Crystal; Space group; Case; Theory; Remark; Theoretical band-gap energy [eV]; measured
Mo4S7Se; Cm; -; HSE06@PBE; -; 1.36; -
GaBiO3; R-3c; -; GGA-PBE; -; 2.41; -
cubic perovskite lead metagermanate; -; -; LDA; -; 0.00; PbGeO3 (phase not stated): optical gap 3.94 eV (powder, nanostructure, flower-like microstructures of nanorods 100-300 nm wide, optical absorption edge)
Te2SO9; Cmmm; -; HSE; -; 0.00; -
Zn5HgSe2Te4; P3m1; same cell size and shape as Cd5HgSe2Te4; HSE; -; 0.24; -
PdAuPb4; I422; +1.2% equibiaxial strain in (001); GGA-PBEsol; -; 0.00; -
LaLuAl2O6; R32; -; HSE; -; 6.67; -
MgZnSnSiO6; R3; -; PBE0@PBE; -; 5.16; -
RbNbF3; Pm-3m; +2.4% uniaxial strain along [110]; GGA-PBEsol; -; 0.00; -
14H-SiC; P3m1; -; GGA-PBEsol; -; 1.69; SiC (2H, P63mc): band gap 3.3 eV
Si8C7Ge; Pm; [001] axis strained uniaxially by +2.4%; GGA-PBE; -; 0.00; -
CuGe2; Fmmm; -; GGA-PBEsol; -; 0.00; -
AlAs (aluminum arsenide); -; +1% equibiaxial strain in (111); GW (G0W0 from PBE); -; 1.98; unstrained AlAs (zincblende, F-43m): band gap 2.15 eV (298 K)
TaMo2; Fmmm; -; GGA-PBEsol; -; 0.00; -
BaAg2S2; P-3m1; +3% equibiaxial strain in (10-10); HSE06@PBE; -; 1.81; -
GeSi2N4; P21/m; -; GLLB-SC; -; 5.29; -
epsilon-iron monosilicide; P213; -; PBEsol0; -; 2.20; band gap 0.07 eV (cubic B20, single crystal, infrared reflectivity)
cubic perovskite silver niobate; -; same cell size and shape as NaNbO3; TASK; -; 2.16; unstrained AgNbO3 (Pbcm): band gap 2.8 eV (polycrystal, UV-vis absorption)
AsSbSTe2; -; two-dimensional crystal; RPBE; doubtful: the k-points may have missed a band edge, or a crossing of bands; 0.95; -
GaVC2; P3m1; +1.2% equibiaxial strain in (0001); GGA-PBEsol; -; 0.00; -
Na2TaNbO6; R-3; -; WC; -; 2.30; -
rutile vanadium dioxide; -; same cell size and shape as TiO2; GGA-PBEsol; -; 0.00; unstrained VO2 (monoclinic M1, P21/c): band gap 0.7 eV (approximate, insulating phase below 68 C)
SnGeSi2O8; P1; [001] axis strained uniaxially by -0.8%; PBE+D3(BJ); -; 2.99; -
W3MoO12; I4mm; P = 4 GPa; HSE06@PBE; -; 2.00; -
InAlO3; R3c; -; PBE0@PBE; -; 4.52; -
YGaAl2N4; P3m1; [0001] axis strained uniaxially by -1%; HSEsol; -; 3.15; -
In4Ga2P3As3; Cm; [001] axis strained uniaxially by -1.5%; GGA-PBEsol; -; 0.22; -
CdZn2S2Se; P3m1; -1.2% equibiaxial strain in (0001); GGA-PBEsol; -; 0.59; -
Ga5BAs6; P3m1; +3% equibiaxial strain in (10-10), other strain components zero; GGA-PBEsol; -; 0.00; -
K2HgF2Cl2; I4/mmm; -; PBE0@PBE; -; 3.82; -
Sr2SnS4; Ama2; -; r²SCAN; -; 3.08; -
BiSmCuO4; I4mm; -; revTPSS; -; 0.00; -